hexagonal SrAl2O4 (P63): calculated and measured properties

Volume: calculated: DFT-r2SCAN 13.74 Å³/atom | experiment: 13.96 Å³/atom (diffraction)
Lattice constant c: calculated: DFT-PBEsol 8.371 Å | experiment: 8.498 Å (diffraction)
Lattice constant a: calculated: DFT-PBEsol 8.898 Å | experiment: 8.926 Å (diffraction)